HSE06+D3 predicts that C3H3BrO2 (No. 36) (at p = 3 GPa) has a lattice parameter a of 5.876 Å, a unit-cell edge length b of 10.19 Å, a lattice parameter c of 6.315 Å, a density ρ of 2.652 g/cm3, an average nearest-neighbour interatomic distance of 1.205 Å and a minimum first-shell coordination distance d_min of H of 1.014 Å. Experimentally, C3H3BrO2 (Cmc21) has a = 6.309, b = 10.727, c = 6.391 Å (100 K, diffraction, on the paper's own axes).
r²SCAN+D3(BJ) gives VSn2Se6 (No. 12) (+2% [010] uniaxial strain) a lattice parameter a of 19.68 Å, a unit-cell edge length b of 3.779 Å, a lattice parameter c of 5.889 Å, a density ρ of 5.778 g/cm3, an average nearest-neighbour interatomic distance of 2.616 Å and a minimum first-shell coordination distance d_min of V of 2.535 Å.
r2SCAN meta-GGA gives NbCr3Al2C2 (No. 156) ((0001) plane strained biaxially by -1%) a lattice parameter a of 2.875 Å, a lattice parameter c of 13.06 Å, a density ρ of 5.806 g/cm3, an average nearest-neighbour interatomic distance of 2.154 Å, a minimum first-shell coordination distance d_min of C of 1.936 Å and a longest C bond length in the first coordination shell of 2.173 Å.
r2SCAN meta-GGA predicts that Ag3Rh3Ir6Al4 (Cm) (at 2 GPa) has a lattice parameter a of 10.74 Å, a unit-cell edge length b of 7.994 Å, a lattice parameter c of 7.223 Å, a density ρ of 13.63 g/cm3, an average nearest-neighbour interatomic distance of 2.559 Å and a minimum first-shell coordination distance d_min of Al of 2.484 Å.
r2SCAN meta-GGA predicts that Au2CuSn (No. 225) has a lattice parameter a of 6.572 Å, a density ρ of 13.48 g/cm3 and an average nearest-neighbour interatomic distance of 2.846 Å.
HSE06 hybrid DFT predicts that ZnO (No. 87) has a lattice parameter a of 8.239 Å, a lattice parameter c of 3.371 Å, a density ρ of 4.725 g/cm3 and an average nearest-neighbour interatomic distance of 1.913 Å. When ZnO (zincite, P63mc) is measured, the density is 5.6 g/cm³ (synthetic).
r2SCAN meta-GGA gives TiW2NiSi4 (Pm) a lattice parameter a of 4.775 Å, a unit-cell edge length b of 4.008 Å, a lattice parameter c of 5.794 Å, a density ρ of 8.924 g/cm3, an average nearest-neighbour interatomic distance of 2.400 Å and a cell angle beta (conventional cell) of 100.2 degrees.
r2SCAN meta-GGA gives TaCo4Al5 (No. 123) ((001) plane strained biaxially by +0.5%) a lattice parameter a of 2.842 Å, a lattice parameter c of 15.30 Å, a density ρ of 7.411 g/cm3, an average nearest-neighbour interatomic distance of 2.490 Å, a minimum first-shell coordination distance d_min of Al of 2.448 Å and a longest Al bond length in the first coordination shell of 2.458 Å.
r2SCAN meta-GGA gives Fe2NiAl3 (P4/mmm) a lattice parameter a of 2.869 Å, a lattice parameter c of 8.429 Å, a density ρ of 6.017 g/cm3 and an average nearest-neighbour interatomic distance of 2.455 Å.
HSE06 hybrid DFT gives RbPbBi (No. 186) ((11-20) plane strained biaxially by +2%) a lattice parameter a of 4.765 Å, a lattice parameter c of 13.71 Å, a density ρ of 6.283 g/cm3, an average nearest-neighbour interatomic distance of 3.300 Å, a minimum first-shell coordination distance d_min of Bi of 3.082 Å and a longest Bi bond length in the first coordination shell of 3.113 Å.
HSE06+D3 predicts that alpha-CF4 (at p = 2 GPa) has a lattice parameter a of 8.120 Å, a unit-cell edge length b of 4.051 Å, a lattice parameter c of 7.874 Å, a density ρ of 2.577 g/cm3, an average nearest-neighbour interatomic distance of 1.324 Å and a minimum first-shell coordination distance d_min of C of 1.323 Å. In experiments on CF4 (C2/c), a = 8.435, b = 4.32, c = 8.48 Å (diffraction, on the paper's own axes).
GGA-PBEsol predicts that NpCl3 (No. 176) has a lattice parameter a of 7.284 Å, a lattice parameter c of 4.194 Å, a density ρ of 5.917 g/cm3 and an average nearest-neighbour interatomic distance of 2.850 Å. When it is measured, a = 7.42, c = 4.282 Å (hexagonal) and the density is 5.58 g/cm³.
r²SCAN+D3(BJ) predicts that PdAgBr6 (No. 12) ((001) plane strained biaxially by +1.5%) has a lattice parameter a of 6.669 Å, a unit-cell edge length b of 10.90 Å, a lattice parameter c of 6.668 Å, a density ρ of 4.940 g/cm3, an average nearest-neighbour interatomic distance of 2.513 Å and a minimum first-shell coordination distance d_min of Pd of 2.493 Å.
GGA-PBEsol predicts that AuAg4CuSn4 (No. 6) ((100) plane strained biaxially by +0.5%) has a lattice parameter a of 5.873 Å, a unit-cell edge length b of 4.646 Å, a lattice parameter c of 7.636 Å, a density ρ of 9.356 g/cm3, an average nearest-neighbour interatomic distance of 2.765 Å and a minimum first-shell coordination distance d_min of Ag of 2.679 Å.
HSE06 hybrid DFT gives delafossite CuNbN2 a lattice parameter a of 3.134 Å, a lattice parameter c of 17.38 Å, a density ρ of 6.216 g/cm3 and an average nearest-neighbour interatomic distance of 1.913 Å. Experimentally, CuNbN2 (R-3m) has a = 3.142, c = 17.385 Å (powder).
r²SCAN+rVV10 gives PbHgSe2 (No. 38) (at p = 4 GPa) a lattice parameter a of 4.329 Å, a unit-cell edge length b of 3.902 Å, a lattice parameter c of 11.49 Å, a density ρ of 9.679 g/cm3 and an average nearest-neighbour interatomic distance of 2.805 Å.
HSE06+D3 predicts that Sn2PtS3Se3 (No. 156) (at p = 1.5 GPa) has a lattice parameter a of 3.673 Å, a lattice parameter c of 16.90 Å, a density ρ of 6.439 g/cm3, an average nearest-neighbour interatomic distance of 2.540 Å, a minimum first-shell coordination distance d_min of Pt of 2.413 Å and a longest Pt bond length in the first coordination shell of 2.474 Å.
GGA-PBEsol predicts that Na3Sr3Sb2Bi (No. 189) has a lattice parameter a of 8.216 Å, a lattice parameter c of 4.860 Å, a density ρ of 4.585 g/cm3 and an average nearest-neighbour interatomic distance of 3.256 Å.
GGA-PBEsol gives Fe5Co3PtNi (P4mm) (-1.5% uniaxial strain along [110]) a lattice parameter a of 2.667 Å, a lattice parameter c of 16.03 Å, a density ρ of 10.34 g/cm3, an average nearest-neighbour interatomic distance of 2.431 Å, a minimum first-shell coordination distance d_min of Pt of 2.650 Å and a longest Pt bond length in the first coordination shell of 2.670 Å.
HSE06 hybrid DFT predicts that RbLiMoO4 (No. 159) has a lattice parameter a of 5.580 Å, a lattice parameter c of 9.583 Å, a density ρ of 3.243 g/cm3, an average nearest-neighbour interatomic distance of 1.951 Å, a minimum first-shell coordination distance d_min of Li of 1.932 Å and a longest Li bond length in the first coordination shell of 1.947 Å.
r2SCAN meta-GGA gives In6S7 (No. 11) (+0.8% [010] uniaxial strain) a lattice parameter a of 9.158 Å, a unit-cell edge length b of 3.940 Å, a lattice parameter c of 17.32 Å, a density ρ of 4.963 g/cm3, an average nearest-neighbour interatomic distance of 2.604 Å and a minimum first-shell coordination distance d_min of In of 2.526 Å. In experiments on In6S7 (P21/m), a = 9.09, b = 3.887 Å (crystal structure determination, on the paper's own axes).
HSE06+D3 gives C14H10 (P21) (at 1 GPa) a lattice parameter a of 8.242 Å, a unit-cell edge length b of 5.786 Å, a lattice parameter c of 9.125 Å, a density ρ of 1.370 g/cm3, an average nearest-neighbour interatomic distance of 1.135 Å and a minimum first-shell coordination distance d_min of H of 1.079 Å. As measured, C14H10 (P21) has a = 8.474, b = 6.172, c = 9.48 Å (299 K, X-ray diffraction, on the paper's own axes).
GGA-PBEsol predicts that MnAuAg (No. 107) has a lattice parameter a of 3.321 Å, a lattice parameter c of 8.667 Å, a density ρ of 12.50 g/cm3 and an average nearest-neighbour interatomic distance of 2.726 Å.
r2SCAN meta-GGA predicts that CuPtCo2O4 (No. 13) (at p = 6 GPa) has a lattice parameter a of 6.047 Å, a unit-cell edge length b of 5.569 Å, a lattice parameter c of 4.829 Å, a density ρ of 9.331 g/cm3, an average nearest-neighbour interatomic distance of 1.891 Å and a minimum first-shell coordination distance d_min of Cu of 1.908 Å.